Q: What does PET-OMat-S (machine-learned potential) give for BeCd₃O₄ (I4̄2m) (remark: without LO-TO splitting)?
A: The highest Γ-point phonon frequency is 610 cm^-1.

Task: estimate the DFT (PBE) result for NaCl-type CsF (remark: without LO-TO splitting).
Answer: highest Γ-point phonon frequency 103 cm^-1
When CsF (Fm-3m) is measured, the highest zone-centre phonon is 127 cm⁻¹ (film, far-infrared transmission).

Task: estimate the DFT (r2SCAN) result for TiReSi (P6̄2m) (uniaxial strain ε = +2% along [0001]) (remark: without LO-TO splitting).
Answer: highest Γ-point phonon frequency 478 cm^-1

Task: estimate the SevenNet-l3i5 (machine-learned potential) result for TiNbCSi (R3m) (remark: without LO-TO splitting).
Answer: highest Γ-point phonon frequency 538 cm^-1

Q: What does EAM (force field) give for B2 NiAl (Pm3̄m) ((001) biaxial strain, ε = +1.5%) (remark: without LO-TO splitting)?
A: The highest Γ-point phonon frequency is 320 cm^-1.

Task: estimate the PET-MAD-S 1.6 (machine-learned potential) result for NaAsSeTe (R3m) (remark: without LO-TO splitting).
Answer: highest Γ-point phonon frequency 220 cm^-1

Task: estimate the DFT (PBEsol) result for fluorite-type MgF₂ (remark: without LO-TO splitting).
Answer: highest Γ-point phonon frequency 392 cm^-1
Experimentally, MgF2 (P42/mnm) has a highest zone-centre phonon of 515 cm⁻¹ (polarized Raman scattering at room temperature).

Q: What does MACE-MPA-0+D3(BJ) (machine-learned potential) give for MgZnCl₄ (C2/m) ((100) biaxial strain, ε = -1.6%) (remark: without LO-TO splitting)?
A: The highest Γ-point phonon frequency is 321 cm^-1.

Q: What does DFT (LDA) give for In4Sb3P (P-43m) (-0.75% uniaxial strain along [110]) (remark: without LO-TO splitting)?
A: The highest Γ-point phonon frequency is 284 cm^-1.

Task: estimate the PET-OMat-S (machine-learned potential) result for purple plague (AuAl2) (Fm-3m) (remark: without LO-TO splitting).
Answer: highest Γ-point phonon frequency 232 cm^-1

Q: What does MACE-MPA-0 (machine-learned potential) give for BeReN₂ (P6₃/mmc) (remark: without LO-TO splitting)?
A: The highest Γ-point phonon frequency is 608 cm^-1.

Q: What does DFT (LDA) give for B2 MgSc (Pm-3m) (on the lattice of MgLu) (remark: without LO-TO splitting)?
A: The highest Γ-point phonon frequency is 240 cm^-1.

Task: estimate the rigid-ion Morse (force field) result for Ca₃Fe₂O₆ (I4/mmm) (remark: without LO-TO splitting).
Answer: highest Γ-point phonon frequency 713 cm^-1

Q: What does MACE-MPA-0 (machine-learned potential) give for β-SiC (uniaxial strain ∥ [001]: +2%, transverse dimensions constant) (remark: without LO-TO splitting)?
A: The highest Γ-point phonon frequency is 728 cm^-1.
Experiment gives unstrained SiC (3C (zinc blende), F-43m) a highest zone-centre phonon of 797.5 cm⁻¹ (292 K, FTIR reflectance).

Q: What does DFT (r2SCAN) give for NaNbO3 (R3c) (remark: without LO-TO splitting)?
A: The highest Γ-point phonon frequency is 917 cm^-1.

Q: What does DFT (PBEsol) give for CuBaH₃ (Pm3̄m) (remark: without LO-TO splitting)?
A: The highest Γ-point phonon frequency is 888 cm^-1.

Q: What does PET-OMat-S (machine-learned potential) give for Mn₃RhN (Pm3̄m) (P = 6 GPa) (remark: without LO-TO splitting)?
A: The highest Γ-point phonon frequency is 569 cm^-1.

Task: estimate the PET-OMAD-S (machine-learned potential) result for B₂PN (P4̄m2) (in the unit cell of B₂AsN) (remark: without LO-TO splitting).
Answer: highest Γ-point phonon frequency 856 cm^-1

Q: What does SevenNet-0 (machine-learned potential) give for InGaScAlSe₆ (Cm) (remark: without LO-TO splitting)?
A: The highest Γ-point phonon frequency is 272 cm^-1.

Q: What does PBEsol+D3 give for Al₂AsSb (P3m1) (remark: without LO-TO splitting)?
A: The highest Γ-point phonon frequency is 363 cm^-1.

Task: estimate the MACE-MPA-0 (machine-learned potential) result for ZrSiO₄ (Cmmm) (remark: without LO-TO splitting).
Answer: highest Γ-point phonon frequency 804 cm^-1
In the lab, ZrSiO4 (zircon, tetragonal, I41/amd) shows a highest zone-centre phonon of 1008 cm⁻¹ (Raman spectroscopy).

Task: estimate the PET-OMat-S (machine-learned potential) result for CoCu₂Al₂ (R3m) (remark: without LO-TO splitting).
Answer: highest Γ-point phonon frequency 362 cm^-1

Task: estimate the GFN1-xTB (tight binding) result for Sn₃Si₇ (Imm2) (remark: without LO-TO splitting).
Answer: highest Γ-point phonon frequency 479 cm^-1

Task: estimate the DFT (r2SCAN) result for fluorite-type Al2Cu (Fm-3m) (-3% biaxial strain in the (001) plane) (remark: without LO-TO splitting).
Answer: highest Γ-point phonon frequency 332 cm^-1